Computed values

Calculations on Mg2ZnN2 (R-3m) with DFT (r2SCAN) yield a calculated E_g of 1.81 eV. Calculations on Li5CrMn3Sb4 (No. 8) with DFT (r2SCAN) yield a net magnetization of 0.00 Bohr magnetons per atom. Calculations on K2V3O8 (P4bm) with r2SCAN+U yield a V/N of 16.0 Å³/atom. With r2SCAN+U, we obtain for BaFe2O4 (No. 46) a maximum magnetic moment on an individual atom of 3.65 Bohr magnetons, a magnetization of 0.00 T and an energy of the lowest non-ferromagnetic order relative to the ferromagnetic state of -319.7 meV per magnetic atom. Measurements on BaFe2O4 (gamma, stuffed tridymite, orthorhombic Cmc2_1, Cmc21) find an ordered moment of 3.74 μB (for Fe, 300 K, neutron powder diffraction). Calculations on Cs2NiPdCl6 (No. 187) with r2SCAN+U yield an E_form of -1.44 eV/atom. Calculations on Cs3Cd2F7 (I4/mmm) with r2SCAN+rVV10 yield a net magnetization of 0.00 Bohr magnetons per atom. With r2SCAN+U, we obtain for La2CoPtO6 (No. 14) a ρ_calc of 8.25 g cm⁻³. With G₀W₀@r2SCAN, we obtain for MgZnGeSe4 (No. 82) (start: r²SCAN) a min. E_g^dir (G0W0, r2SCAN start) of 3.39 eV and a G₀W₀/r²SCAN gap difference E_g(direct) − E_g(fundamental) of 0.00 eV. Calculations on AuInPb (No. 166) with DFT (r2SCAN) yield a net magnetization of 0.00 Bohr magnetons per atom. Calculations on KSb (No. 20) with HSEsol yield a calculated E_g of 1.04 eV. Experiment gives KSb (P21/c) a band gap of 0.9 eV. Calculations on NaLiTeO4 (No. 10) with r2SCAN+rVV10 yield a net magnetization of 0.00 Bohr magnetons per atom. With r2SCAN+rVV10, we obtain for Si2H6S (No. 102) a net magnetization of 0.00 Bohr magnetons per atom. Calculations on Ni5CuTe2 (No. 139) with DFT-PBE yield a ρ_calc of 7.63 g cm⁻³, an E_compound − E_competing phases of 39 meV per atom, an atomization energy per atom of 4.08 eV/atom and a density of states at the Fermi level of 1.28 per eV per atom. Calculations on Co2Pd2Pt6Si (No. 123) with DFT (r2SCAN) yield a V/N of 14.8 Å³/atom. Calculations on RbKO (No. 215) with DFT (r2SCAN) yield a ρ_calc of 3.30 g cm⁻³, an E_compound − E_competing phases of 9 meV per atom and an atomization energy per atom of 2.58 eV/atom. Calculations on Cs2KLiBr4 (P21212) with r2SCAN+rVV10 yield a ρ_calc of 3.69 g cm⁻³ and an atomization energy per atom of 3.17 eV/atom. Calculations on YHfTaO6 (No. 2) with DFT (r2SCAN) yield a calculated min. direct gap of 4.51 eV. With r2SCAN+U, we obtain for Li3Fe2InO6 (C2/m) a net magnetization of 0.00 Bohr magnetons per atom. With DFT (r2SCAN), we obtain for Li2FeN2 (No. 72) a ρ_calc of 3.21 g cm⁻³, an E_compound − E_competing phases of 37 meV per atom, an atomization energy per atom of 3.91 eV/atom and a density of states at the Fermi level of 0.05 per eV per atom. With DFT (r2SCAN), we obtain for ScRh2Cu (No. 225) a ρ_calc of 9.04 g cm⁻³, an E_compound − E_competing phases of 81 meV per atom, an atomization energy per atom of 5.20 eV/atom and a density of states at the Fermi level of 0.99 per eV per atom. Calculations on L12 TaCo3 (Pm-3m) (no spin) with DFT (r2SCAN) yield a ρ_calc of 12.73 g cm⁻³, an atomization energy per atom of 5.59 eV/atom and a density of states at the Fermi level of 0.62 per eV per atom. Measurements on TaCo3 (α, Cu3Au type, Pm-3m) find a density of 12.25 g/cm³ (X-ray density, metastable phase, X-ray diffraction). Calculations on LiB9 (No. 194) with DFT-PBE yield an E_form of 0.20 eV/atom. With DFT (r2SCAN), we obtain for NaFeMoO5 (No. 15) a net magnetization of 0.00 Bohr magnetons per atom. Calculations on Ho2Pd2SbTe (No. 115) with DFT (r2SCAN) yield an E_form of -1.14 eV/atom. Calculations on La2AsTe (No. 166) with DFT (r2SCAN) yield a net magnetization of 0.00 Bohr magnetons per atom. Calculations on SbOBr (No. 129) with hybrid DFT (HSE06) yield a calculated E_g of 2.32 eV. Calculations on chalcopyrite ZnSiP2 (No. 122) (gap: HSE06, wavelength: 589, thickness: 500) with an independent-particle absorption spectrum (r2SCAN, shifted to HSE06's gap) yield a calculated absorption onset relative to the band gap of 0.85 eV, a refractive index at 589 nm of 3.30 and a birefringence (λ = 589 nm) of 0.024. Experiment gives ZnSiP2 (I-42d) a refractive index of 3.06 (at 900 nm, in the basal plane, 300 K) and a size of the birefringence of 0.0065 (at 2066 nm, 77 K). With DFT (r2SCAN), we obtain for CsSnF5 (No. 12) a net magnetization of 0.00 Bohr magnetons per atom. Calculations on YCo5 (No. 74) with DFT (r2SCAN) yield a calculated E_g of 0.00 eV. With DFT (r2SCAN), we obtain for NiFe2O4 (No. 160) a ρ_calc of 5.35 g cm⁻³, an E_compound − E_competing phases of 84 meV per atom and an atomization energy per atom of 5.12 eV/atom. In experiments on NiFe2O4 (spinel, Fd-3m), the density is 5.38 g/cm³ (298 K). Calculations on Mn3(AsO4)2 (No. 166) with r2SCAN+U yield an E_form of -1.78 eV/atom. In the lab, Mn3(AsO4)2 (phase not stated) shows a formation enthalpy of -2366.3 kJ/mol (single crystal, 298.15 K). Calculations on CrNbF6 (P-1) with r2SCAN+U yield a ρ_calc of 3.72 g cm⁻³ and an E_compound − E_competing phases of 30 meV per atom.